We ran r²SCAN on tetragonal ZrCuGa2 in P4/mmm and found that its root mean square Fermi velocity is 6.88 10⁵ m/s.
We ran r²SCAN on triclinic Rb3(CN)(N3)Br in P1 and found that its density is 3.10 g cm⁻³, its energy relative to the most stable decomposition products is 126 meV per atom and its E_coh is 4.00 eV/atom.
When monoclinic RuRhSb2 in P21/c is calculated with r²SCAN, the heat of formation is -0.39 eV/atom.
When rhombohedral ZnSb2Br2 in R-3m is calculated with rev-vdW-DF2, the density is 5.14 g cm⁻³ and the energy relative to the most stable decomposition products is 108 meV per atom.
We ran r²SCAN on orthorhombic Zr3Se4 in Cmmm and found that its cell volume per atom is 22.4 A^3/atom.
We ran r2SCAN with independent particles and HSE06's gap, at long wavelengths on rhombohedral Sr2ZrTeO6 in R-3 and found that its independent-particle birefringence Δn in the long-wavelength limit is 0.023 and its index of refraction n(λ → ∞) at the independent-particle level is 2.25.
We ran an independent-particle absorption spectrum (r2SCAN, shifted to HSE06's gap) on wurtzite copper hydride and found that its IPA optical dielectric constant is 10.01, its independent-particle birefringence Δn in the long-wavelength limit is 0.062, its index of refraction n(λ → ∞) at the independent-particle level is 3.16, its variation of the optical absorption onset with polarisation is 0.55 eV and its theoretical absorption onset offset E_onset − Eg is 0.93 eV.
We ran r²SCAN on monoclinic Ba2CdZnO4 in Cm and found that its heat of formation is -2.11 eV/atom.
We ran r2SCAN+rVV10 on ScNiC in P42/mmc and found that its cell volume per atom is 12.9 A^3/atom.
When tetragonal NaAgCl2 in P4/mmm is calculated with r²SCAN, the net magnetic moment μ is 0.00 μB per atom.
When monoclinic Ba5O4(O2) in Cm is calculated with r²SCAN, the density is 5.84 g cm⁻³ and the E_coh is 5.04 eV/atom.
We ran r²SCAN on double perovskite Cs2NaYI6 in Fm-3m and found that its density is 4.10 g cm⁻³, its energy relative to the most stable decomposition products is 5 meV per atom and its E_coh is 3.11 eV/atom.
When HgO in I4/mmm is calculated with r2SCAN+rVV10, the cell volume per atom is 14.1 A^3/atom. In experiments on HgO (Imm2), the volume is 16.13 Å³/atom (diffraction).
When CaZrF6 in Cmme is calculated with HSE06, the theoretical bandgap is 8.63 eV.
When MgAgAs-type LuPtSb is calculated with r2SCAN+rVV10, the hole effective mass in the heaviest direction is 0.21 mₑ, the splitting between the top two valence bands at the VBM is 0.00 eV, the minimum energy separation to the next conduction band for states near the CBM is 1.38 eV, the smallest energy separation to the next band among states near the valence band maximum is 0.00 eV and the heavier-carrier mean m* is 0.21 mₑ.
When tetragonal Ti4Pt3 in P4/mmm is calculated with PBEsol, the net magnetic moment μ is 0.00 μB per atom.
We ran PBEsol, at 300 K with vibrations on CoAl3O6 in R3 and found that its V(300 K) from PBEsol including phonons is 8.63 A^3/atom.
We ran r²SCAN on CaBe2Ge2-type PrNi2As2 and found that its heat of formation is -0.89 eV/atom.
We ran r2SCAN+rVV10 on triclinic Na2Be3Al2F14 in P-1 and found that its density is 2.36 g cm⁻³, its energy relative to the most stable decomposition products is 21 meV per atom and its E_coh is 5.18 eV/atom.
We ran r2SCAN+rVV10 on orthorhombic lithium magnesium nitride and found that its cell volume per atom is 10.3 A^3/atom.
We ran HSE06 on Cs2GaReO6 in P-1 and found that its theoretical lowest direct bandgap is 4.08 eV.
We ran r2SCAN+D4 on monoclinic BiSbI4Cl2 in Cm and found that its me* is 0.45 mₑ.
When orthorhombic aluminum oxychloride in Pca21 is calculated with r2SCAN+D4, the cell volume per atom is 18.6 A^3/atom. Measurements on AlOCl (Pmmn) find a volume of 16.71 Å³/atom (diffraction).
When trigonal YCu2ScTe4 in P3m1 is calculated with HSE06+D3, the theoretical bandgap is 0.91 eV.